- monoclinic Bi14O24S (space group Cm): hybrid DFT (HSE06) calculated minimum vertical gap between the valence and conduction bands 4.08 eV, calculated E_gap with SO coupling 3.66 eV, density 8.31 g/cm³, signed distance to the hull of all other phases (positive above) -18 meV/atom
- monoclinic HgTeSe2 (space group P2_1/c): hybrid DFT (HSE06) calculated minimum vertical gap between the valence and conduction bands 1.52 eV, calculated E_gap with SO coupling 1.29 eV
- monoclinic Bi2O6S (space group C2/c): hybrid DFT (HSE06) calculated minimum vertical gap between the valence and conduction bands 4.32 eV
- orthorhombic GaPrO3 (space group Pnma): hybrid DFT (HSE06) (remark: 4f levels left out) calculated minimum vertical gap between the valence and conduction bands 5.55 eV, calculated E_gap with SO coupling 5.49 eV
- tetragonal V2ZrCaO8 (space group I-4m2): hybrid DFT (HSE06) calculated minimum vertical gap between the valence and conduction bands 3.98 eV
- BaGeO3 (space group P212121): hybrid DFT (HSE06) calculated minimum vertical gap between the valence and conduction bands 5.57 eV
- orthorhombic CsB3O5 (space group P2_12_12_1): hybrid DFT (HSE06) calculated minimum vertical gap between the valence and conduction bands 7.24 eV; vs experiment: optical gap = 7.42 eV (absorption edge)
- monoclinic Ga4CaO7 (space group C2/c): hybrid DFT (HSE06) calculated minimum vertical gap between the valence and conduction bands 4.45 eV, density 4.38 g/cm³, signed distance to the hull of all other phases (positive above) -21 meV/atom
- SrSeO4 (space group I41/a): hybrid DFT (HSE06) calculated minimum vertical gap between the valence and conduction bands 5.95 eV
- tetragonal TiZrPb2O6 (space group I4mm): r2SCANh calculated minimum vertical gap between the valence and conduction bands 3.86 eV, calculated E_gap with SO coupling 3.14 eV, density 8.00 g/cm³, signed distance to the hull of all other phases (positive above) 35 meV/atom
- triclinic BaNa4Ge2Si10B2O30 (space group P-1): hybrid DFT (HSE06) calculated minimum vertical gap between the valence and conduction bands 6.25 eV
- CrDyO4 zircon: hybrid DFT (HSE06) (remark: 4f levels left out) calculated minimum vertical gap between the valence and conduction bands 2.34 eV
- cubic Al6Mg4O12S (space group I-43m): hybrid DFT (HSE06) calculated minimum vertical gap between the valence and conduction bands 5.53 eV
- Na2Cu(C3H2O3N3)4·6H2O (space group P-1): hybrid DFT (HSE06) calculated minimum vertical gap between the valence and conduction bands 4.50 eV
- tetragonal CdHg2MgTe4 (space group I-42m): HSE06+D3 calculated minimum vertical gap between the valence and conduction bands 1.24 eV, calculated E_gap with SO coupling 0.95 eV, density 6.58 g/cm³, signed distance to the hull of all other phases (positive above) 26 meV/atom
- α-Cu3V2O8 (space group P-1): r2SCAN+U+rVV10 calculated minimum vertical gap between the valence and conduction bands 1.90 eV
- tetragonal CuCa2LiN2 (space group P4_2/mnm): hybrid DFT (HSE06) calculated minimum vertical gap between the valence and conduction bands 2.12 eV
- tetragonal Sc2Nd2BaO7 (space group P4_2/mnm): hybrid DFT (HSE06) (remark: 4f levels left out) calculated minimum vertical gap between the valence and conduction bands 5.30 eV
- monoclinic LaSbO4 (space group P2_1/c): hybrid DFT (HSE06) calculated minimum vertical gap between the valence and conduction bands 4.12 eV
- tetragonal Ca2Cs3I2Cl5 (space group I4/mmm): hybrid DFT (HSE06) calculated minimum vertical gap between the valence and conduction bands 5.51 eV, calculated E_gap with SO coupling 5.17 eV
- monoclinic YO2H: hybrid DFT (HSE06) calculated minimum vertical gap between the valence and conduction bands 5.84 eV
- SnSb2Te4 (space group R-3m): hybrid DFT (HSE06) calculated minimum vertical gap between the valence and conduction bands 0.46 eV
- CsAg3Se2 (space group C2/m): hybrid DFT (HSE06) calculated minimum vertical gap between the valence and conduction bands 0.98 eV
- tetragonal CdKAs (space group P4/nmm): hybrid DFT (HSE06) calculated minimum vertical gap between the valence and conduction bands 0.84 eV
- Zn2InGaO5 (space group R3m): hybrid DFT (HSE06) calculated minimum vertical gap between the valence and conduction bands 3.03 eV; vs experiment: Zn2InGaO5 (P63/mmc): band gap = 3.23 eV (powder, optical gap)
- PtVO4 (space group Cmmm): hybrid DFT (HSE06) calculated minimum vertical gap between the valence and conduction bands 1.32 eV, density 8.42 g/cm³, signed distance to the hull of all other phases (positive above) 6 meV/atom
- monoclinic CdPb2TeO6 (space group P2_1/c): hybrid DFT (HSE06) calculated minimum vertical gap between the valence and conduction bands 3.35 eV, calculated E_gap with SO coupling 3.20 eV
- wurtz-stannite CdAg2GeS4: hybrid DFT (HSE06) calculated minimum vertical gap between the valence and conduction bands 1.75 eV, calculated E_gap with SO coupling 1.75 eV; vs experiment: CdAg2GeS4 (orthorhombic): band gap = 2.32 eV; CdAg2GeS4 (Pna21): band gap = 2.32 eV (UV/vis/NIR diffuse reflectance)
- tetragonal Ga2MgGeN4 (space group I-42m): hybrid DFT (HSE06) calculated minimum vertical gap between the valence and conduction bands 3.43 eV, calculated E_gap with SO coupling 3.43 eV
- rhombohedral HfIn4Se8 (space group R3m): hybrid DFT (HSE06) calculated minimum vertical gap between the valence and conduction bands 1.08 eV, calculated E_gap with SO coupling 0.94 eV
- Cd2Te3O9 (space group P21/c): hybrid DFT (HSE06) calculated minimum vertical gap between the valence and conduction bands 3.60 eV
- YIn(BO3)2 (space group R-3): hybrid DFT (HSE06) calculated minimum vertical gap between the valence and conduction bands 6.29 eV